Calculated properties

Ga3AlN2AsP (Cm), biaxially strained by +1.5% in the (010) plane by DFT-LDA => volume 15.6 Å³ per atom
GeBr4 (tetrabromogermane) (P-43m) by r²SCAN+D3(BJ) => volume 35.7 Å³ per atom; vs experiment: GeBr4 (P21/c): volume = 34.68 Å³/atom (93 K, diffraction)
HfZrCN (R3m) by SevenNet-0 (machine-learned potential) => volume 12.5 Å³ per atom
ordered Ga0.75Al0.25P (Cm) by DFT-LDA => volume 19.8 Å³ per atom
CSi3 (Pmma) by PET-OMAD-S (machine-learned potential) => volume 15.1 Å³ per atom
Cd2Zn2S3Se (P3m1), +1.5% biaxial strain in the (0001) plane by GGA-PBEsol => volume 23.1 Å³ per atom
ordered CdSe0.25Te0.75 (P3m1), biaxially strained by -2% in the (0001) plane by bond-order (force field) => volume 31.5 Å³ per atom
Sc2AlN3 (I4/mmm) by PET-OMAD-S (machine-learned potential) => volume 10.3 Å³ per atom
Pt2CoIrSi8 (R3m) by GGA-PBEsol => volume 14.9 Å³ per atom
ZnSnO3 (R32), at 15 GPa by PBE+D3(BJ) => volume 10.9 Å³ per atom
InPbTe (R-3m), at 3 GPa by DFT-LDA => volume 32.7 Å³ per atom
ordered LiTa0.5Nb0.5O3 (R-3) by MACE-MPA-0+D3(BJ) (machine-learned potential) => volume 10.8 Å³ per atom
Heusler Rh2CuSn (Fm-3m) by GGA-PBEsol => volume 14.5 Å³ per atom; vs experiment: volume = 14.51 Å³/atom (diffraction)
RuNi (R-3m) by optB88-vdW => volume 12.6 Å³ per atom
B2 TaRu by TPSS => volume 15.7 Å³ per atom; vs experiment: volume = 16.19 Å³/atom (diffraction)
HfNbCN (P4/mmm) by rev-vdW-DF2 => volume 11.5 Å³ per atom
cubic perovskite monostrontium ruthenate by GGA-PBE => volume 12.4 Å³ per atom; vs experiment: SrRuO3 (Pnma): volume = 12.08 Å³/atom (diffraction)
NbMoCN (P3m1), +1.5% uniaxial strain along [0001] by PET-MAD-S 1.6 (machine-learned potential) => volume 10.6 Å³ per atom
PtCoOSe (R3m), +3% strain applied along the [11-20] axis by GGA-PBE => volume 14.4 Å³ per atom
InGa3Al2N6 (P3m1), biaxially strained by +2% in the (11-20) plane by PET-MAD-S 1.6 (machine-learned potential) => volume 12.1 Å³ per atom
sinoite (disilicon dinitride oxide), biaxially strained by -3.6% in the (010) plane by GGA-PBEsol => volume 11.3 Å³ per atom; vs experiment: unstrained Si2N2O (Cmc21): volume = 11.81 Å³/atom (diffraction)
TaHfC (P3m1) by r2SCAN meta-GGA => volume 14.9 Å³ per atom
Pt (Fm-3m) by GGA-PBEsol => volume 15.1 Å³ per atom; vs experiment: volume = 15.08 Å³/atom (diffraction)
rhombohedral barium titanium oxide (R3m) by GGA-PBEsol => volume 12.8 Å³ per atom; vs experiment: volume = 12.83 Å³/atom (diffraction)